At the DFT-r2SCAN level, Al6PAs2Sb3 (P3m1) shows a computed band gap of 0.73 eV.
According to DFT-HSE06, Y₄InAl₂N₇ (R3m) (constrained to the Sc₄InAl₂N₇ lattice) has a computed band gap of 1.45 eV.
At the SCAN level, ZnSnP₂ (P4̄m2) shows a computed band gap of 0.81 eV. When ZnSnP2 (I-42d) is measured, the band gap is 1.62 eV.
At the DFT-HSE06 level, VZn₃ (Fmmm) shows a computed band gap of 0.00 eV.
At the ωB97X level, chalcopyrite ZnSnN₂ (I4̄2d) shows a computed band gap of 5.91 eV.
At the HISS level, Sc₆WO₁₂ (R3̄) shows a computed band gap of 5.61 eV.
According to TASK, BaPtSe6 (P-1) has a computed band gap of 0.97 eV.
According to optB86b-vdW, Mg₂SeTe (R3m) (-1.2% equibiaxial strain in (0001)) has a computed band gap of 1.72 eV.
According to B3LYP, CdZn3S4 (Amm2) (-1.6% biaxial strain in the (001) plane) has a computed band gap of 3.11 eV. Experimentally, Cd0.25Zn0.75S (alloy, P63mc) has a band gap of 3.2 eV (film, optical absorption).
According to PBE0, AlIn3P3Sb (Pm) (+1.2% uniaxial strain along [100]) has a computed band gap of 1.43 eV.
According to DFT-HSE06, Mg₃In₂O₆ (R3m) has a computed band gap of 2.93 eV.
According to DFT-PBEsol, W₂Nb₄C₅Si (P3m1) has a computed band gap of 0.00 eV.
According to DFT-HSE06, TiRuC (Pmn2₁) has a computed band gap of 0.00 eV.
At the evGW0@r2SCAN level, wurtzite ZnTe (P63mc) (+3.38% shear strain between [0001] and [1-100]) shows a computed band gap of 2.55 eV. In the lab, ZnTe (P63mc) shows a band gap of 2.3 eV (nanostructure, micro-photoluminescence of single nanowires at room temperature).
At the DFT-PBEsol level, YCo₃B₂ (P6/mmm) shows a computed band gap of 0.00 eV. Measurements on it find a band gap of 0 eV (a metal, no gap).
According to DFT-HSE06, CaRu₂GeAs (I4mm) (ε_biax = +1% in the (100) plane, all other strains zero) has a computed band gap of 0.00 eV.
According to N12-SX, Mg₃Zn₃S₂Te₃Se (Cm) (uniaxial strain ∥ [010]: +1%) has a computed band gap of 2.62 eV.
At the DFT-HSE06 level, BaHBrCl (Pm) shows a computed band gap of 6.30 eV.
At the B3LYP level, AuCd₂GaTe₄ (I4̄2m) shows a computed band gap of 0.82 eV.
At the HSE03 level, K₆Zn₃O (C2/m) shows a computed band gap of 0.00 eV.
At the DFT-HSE06 level, Ba₂HgO₂Br₂ (C2/m) (+2.4% strain along the [001] axis, no transverse cell relaxation) shows a computed band gap of 4.89 eV.
According to evGW0@r2SCAN, Sr₂ZnBi₂ (Cmc2₁) has a computed band gap of 0.35 eV.
At the DFT-HSE06 level, VWPt₆ (P6̄m2) shows a computed band gap of 0.00 eV.
At the rSCAN level, Cs₂P₂SO₅ (Imm2) (+2% equibiaxial strain in (001)) shows a computed band gap of 4.70 eV.